Calculated properties

PBEsol run on IrCu (Cmmm, #65) finished: volume per atom = 13.2 Å³ per atom
MACE-MPA-0 (machine-learned potential) run on ordered Sn0.5Ge0.5Se (P4/mmm, #123) finished: volume per atom = 25.2 Å³ per atom
PBE run on potassium yttrium tetrafluoride (R-3m, #166) finished: volume per atom = 16.6 Å³ per atom; vs experiment: KYF4 (P32): volume 15.83 Å³/atom (293 K, diffraction)
AM05 run on Sr2ZrTaO6 (P4/mmm) finished: volume per atom = 13.6 Å³ per atom
PET-OMat-S (machine-learned potential) run on CuPt-ordered InGaP2 (R3m), at 1 GPa finished: volume per atom = 23.3 Å³ per atom
SevenNet-l3i5 (machine-learned potential) run on InScO3 (R32, #155) finished: volume per atom = 12.6 Å³ per atom
PBEsol run on ordered GeS0.5Se0.25Te0.25 (Pmmm, #47) (remark: doubtful) finished: volume per atom = 21.4 Å³ per atom
rigid-ion Morse (force field) run on Mg2ZnO3 (P3m1, #156) finished: volume per atom = 11.9 Å³ per atom
GFN1-xTB (tight binding) run on ordered Si0.5Ge0.5 (Pm, #6), uniaxial [001] strain of -3% finished: volume per atom = 22.8 Å³ per atom
PBE run on Er3CrGe2 (Pnma) finished: volume per atom = 22.1 Å³ per atom
PBEsol run on ordered Sn0.2Ge0.1Si0.7 (R3m, #160), biaxially strained by +1.5% in the (0001) plane finished: volume per atom = 23.4 Å³ per atom
PET-OMAD-S+D3(BJ) (machine-learned potential) run on LiSbO2 (Pmma, #51), biaxially strained by +1% in the (001) plane (remark: doubtful: it relaxed to a cell whose proportions differ from the given one's by over 8%) finished: volume per atom = 12.1 Å³ per atom
PBE run on Sr2Tl2NP (Pmmm, #47), at 2 GPa finished: volume per atom = 27.8 Å³ per atom
r2SCAN run on β-tridymite silica, at 6 GPa finished: volume per atom = 16.3 Å³ per atom; vs experiment: SiO2 (P63/mmc) at ambient pressure: volume 15.23 Å³/atom (diffraction)
PBE run on FePtPdNi (Pmmm, #47), biaxially strained by +1.2% in the (010) plane finished: volume per atom = 13.8 Å³ per atom
MACE-MPA-0 (machine-learned potential) run on Ti5Sn3 (P63/mcm, #193) finished: volume per atom = 19.2 Å³ per atom; vs experiment: volume 19.13 Å³/atom (diffraction)
PBEsol run on ordered CdS0.5Se0.5 (P4/mmm, #123), uniaxial [001] strain of -0.8% finished: volume per atom = 21.0 Å³ per atom
PBEsol run on PdAu (R-3m), +2.4% biaxial strain in the (10-10) plane finished: volume per atom = 16.0 Å³ per atom
GFN1-xTB (tight binding) run on ordered Sn0.25Si0.25Ge0.5 (Pmm2, #25), at 3 GPa finished: volume per atom = 24.6 Å³ per atom
PET-MAD-S 1.6 (machine-learned potential) run on ordered Hf0.5Ti0.5MoC2 (C2/m, #12) finished: volume per atom = 10.8 Å³ per atom
PBE+U run on K2Mn8O17 (C2/m, #12) finished: volume per atom = 12.8 Å³ per atom
SevenNet-l3i5+D3(BJ) (machine-learned potential) run on 2H-lead iodide, biaxially strained by -1.2% in the (0001) plane finished: volume per atom = 41.4 Å³ per atom; vs experiment: unstrained PbI2 (P-3m1): volume 41.79 Å³/atom (diffraction)
r2SCAN run on strontium hydride fluoride (F-43m, #216) finished: volume per atom = 16.4 Å³ per atom
PBE run on HfWO5 (Pmn21, #31), biaxially strained by +2% in the (100) plane finished: volume per atom = 14.9 Å³ per atom